Calculated properties

r²SCAN gives a (11-20) slab of YKS2 [R-3m, No. 166] (6.1 Å slab) an E_vac − E_CBM of 2.29 eV.
LDA gives the (10-10) surface of PbS [P63mc] (3.6 Å film) an E_vac − E_CBM of 3.88 eV. In experiments on PbS (Fm-3m), the electron affinity is 4.6 eV (300 K).
HSE gives a (11-20) slab of ordered In0.5Ga0.5P [P3m1, No. 156] (4.0 Å slab) an E_vac − E_CBM of 3.46 eV.
GGA-PBEsol gives a (001) slab of AlSc2N3 [Immm, No. 71] (9.2 Å slab) an E_vac − E_CBM of 2.49 eV.
PBE0@PBE predicts that a (10-10) slab of 4H-silicon carbide (slab thickness 5.3 Å, H-passivated) has an E_vac − E_CBM of 1.22 eV.
rev-vdW-DF2 gives a 2D slab of GeSb2Se4 [R3m, No. 160] (1-layer slab) (remark: doubtful) an E_vac − E_CBM of 4.97 eV.
GGA-PBE predicts that a 2D slab of InTeI has an E_vac − E_CBM of 4.17 eV.
revPBE predicts that a 2D slab of Bi2Te2Se has an E_vac − E_CBM of 4.37 eV.
GGA-PBE predicts that a neutral Te vacancy defect (Vac_{Te}) (site 2 of 3) in a sheet of ordered Sb2Se0.5Te2.5 (20 atoms per supercell) (remark: doubtful) has an E_vac − E_CBM of 4.38 eV.
GGA-PBE predicts that a (100) slab of titanium orthosilicate (TiSiO4) [C2/m, No. 12] (8.9 Å slab) has an E_vac − E_CBM of 4.43 eV.
GGA-PBE predicts that a (001) slab of InCuNa2P2 [P-4m2, No. 115] (14.2 Å slab) has an E_vac − E_CBM of 2.14 eV.
vdW-DF-cx predicts that a 2D slab of GeBi2Te4 [R-3m, No. 166] (1-layer slab) has an E_vac − E_CBM of 4.13 eV.
GGA-PBE predicts that a (100) slab of AlGa2As2Sb [I-4m2, No. 119] (6.3 Å slab) has an E_vac − E_CBM of 4.72 eV.
HSE gives a (110)-oriented slab of indium(III) antimonide (InSb) (ca. 9 Å thick) an E_vac − E_CBM of 3.66 eV.
HSE gives the (001) surface of rutile TiO2 [P42/mnm] (7.3 Å film) an E_vac − E_CBM of 3.44 eV. Measurements on TiO2 (rutile, P42/mnm) find an electron affinity of 3.9 eV (approximate).
GGA-PBE predicts that a (110) slab of zinc-blende ZnS (15.4 Å slab) has an E_vac − E_CBM of 3.84 eV. When the (110) surface of ZnS (F-43m) is measured, the electron affinity is 3.8 eV ((110) face, photoemission ionisation energy minus band gap).
GGA-PBE gives a (110) slab of cubic gallium(III) phosphide (7.7 Å slab) an E_vac − E_CBM of 4.08 eV. As measured, it has an electron affinity of 3.74 eV ((110) face, photoemission ionisation energy less the band gap).
GGA-PBEsol predicts that a (11-20) slab of ordered Sn0.5Ge0.5 [P3m1, No. 156] (slab thickness 8.6 Å, H-passivated) has an E_vac − E_CBM of 3.95 eV.
GGA-PBEsol predicts that a (010) slab of GaIn2PAs2 [Imm2, No. 44] (8.3 Å slab) has an E_vac − E_CBM of 4.09 eV.
optB88-vdW predicts that a (110) slab of zinc-blende Si0.5Ge0.5 [F-43m, No. 216] (slab thickness 7.9 Å, H-passivated) has an E_vac − E_CBM of 3.32 eV.
HSE06+D3(BJ) gives a 2D slab of Sn2GeSe6 an E_vac − E_CBM of 5.39 eV.
HSE06@PBE gives a sheet of SnGeSe2 an E_vac − E_CBM of 3.10 eV.
GGA-PBEsol gives a (11-20) slab of ordered In0.5Ga0.5Sb [P3m1, No. 156] (6.8 Å slab) an E_vac − E_CBM of 4.40 eV.
GGA-PBE predicts that a (100) slab of SnHfO4 [Cmmm, No. 65] (10.1 Å slab) has an E_vac − E_CBM of 6.41 eV.
GGA-PBEsol predicts that a (0001)-oriented slab of silicon nitride (Si3N4) (ca. 7 Å thick) has an E_vac − E_CBM of 3.92 eV.
PBE+D3(BJ) predicts that the (11-20) surface of rhombohedral Al4C3 [R-3m] (5.0 Å film) has an E_vac − E_CBM of 4.30 eV.
GGA-PBE predicts that the (0001) surface of A-type Lu2O3 [P-3m1] (17.2 Å film) has an E_vac − E_CBM of 2.69 eV. In the lab, Lu2O3 (Ia-3) shows an electron affinity of 2 eV.
PBE0@PBE gives a (11-20) slab of Cd2PI [P3m1, No. 156] (6.5 Å slab) an E_vac − E_CBM of 3.21 eV.
PBE+D3(BJ) predicts that a 2D slab of Ga3In3S2Se4 [Cm, No. 8] (2-layer) (remark: doubtful) has an E_vac − E_CBM of 4.38 eV.
HSE gives a 2D slab of Bi2Sb2Se3Te3 [C2/m, No. 12] (2-layer) an E_vac − E_CBM of 4.58 eV.
GGA-PBEsol predicts that the (010) surface of Hg2Zn3S4Se [Imm2] (4.0 Å film) has an E_vac − E_CBM of 3.79 eV.
GGA-PBEsol predicts that a (11-20) slab of ordered InP0.5As0.5 [P3m1, No. 156] (4.2 Å slab) has an E_vac − E_CBM of 3.62 eV.